Computed values

Q: What does hybrid DFT (HSE06) give for monoclinic Tl2Cu2SiS4 [C2/c]?
A: The computed E_g is 2.40 eV.

Task: estimate the r²SCAN+rVV10 result for orthorhombic ZrSnSe3 [Pnma].
Answer: computed E_g 0.88 eV
As measured, it has a band gap of 1.0 eV (orthorhombic needle-like phase, single crystal, 300 K, spectroscopic ellipsometry).

Task: estimate the hybrid DFT (HSE06) result for orthorhombic Al2TeO6 [Fddd].
Answer: computed E_g 4.56 eV

Task: estimate the hybrid DFT (HSE06) result for monoclinic PbCu2O2 [C2/c].
Answer: computed E_g 1.49 eV
Measurements on it find a band gap of 1.7 eV (powder, optical measurement).

Q: What does hybrid DFT (HSE06) give for monoclinic ScGeO2N [C2/m]?
A: The computed E_g is 3.33 eV.

Q: What does DFT (r2SCAN) give for monoclinic LiCd7PdRh15O32 [Cm]?
A: The computed E_g is 0.48 eV.

Q: What does DFT (r2SCAN) give for tetragonal USn2Sb [P4/mmm]?
A: The computed E_g is 0.00 eV.

Task: estimate the hybrid DFT (HSE06) result for hexagonal CsAs4O6F [P6/mmm].
Answer: computed E_g 4.71 eV